compound  symmetry  system  theory  average volume per atom [Å3/atom]  measured
alpha-molybdenum diboride  -  under biaxial strain of +1.5% in the (11-20) plane  DFT-PBEsol  9  unstrained MoB2 (P6/mmm): volume = 8.14 Å³/atom (diffraction)
AlB2-type tantalum diboride  No. 191  -  DFT (LDA)  9  volume = 8.93 Å³/atom (diffraction)